crystal & space group & case & experiment & functional & result \\
\hline
GaAlBP3 & #44 & - & - & DSH & theoretical VBM–CBM gap 1.57 eV \\
C10H6In2F4N4 & C2/m & - & - & HSE06+D3 & density 2.402 g/cm^3; average nearest-neighbor distance 1.355 Å; unit-cell parameter a 10.64 Å; lattice parameter b 9.648 Å; c-axis lattice parameter 6.586 Å; lattice angle β of the conventional cell 93.79 ° \\
KNbO3 & Pm-3m & -0.5% uniaxial strain along [001] & unstrained KNbO3 (P4mm): volume 12.98 Å³/atom (diffraction) & HSE06 & atomic volume 12.6 Å³/atom \\
ZrPt6Cu & #123 & P = 8 GPa & - & GGA-PBEsol & electronic density of states near the Fermi level (within about 0.2 eV) 0.815 states/eV per atom \\